Computed values

Al2Sc3InN6 (Cm)
functional: PET-MAD-S 1.6 (machine-learned potential)
ΔEf: -1.50 eV/atom

wurtzite GaAs (P63mc)
functional: DFT-PBE
ΔEf: -0.34 eV/atom
experimental value: GaAs (F-43m): formation enthalpy -17 kcal/mol (298 K)

rhodium germanide (P6_3/mmc)
functional: DFT-PBEsol
remark: doubtful: it includes the strain energy of another functional's geometry
ΔEf: -0.48 eV/atom
experimental value: RhGe (Pnma): formation enthalpy -110 kJ/mol (by direct synthesis calorimetry)

Sc2YLaO6 (P-6m2)
functional: DFT-PBE
ΔEf: -3.51 eV/atom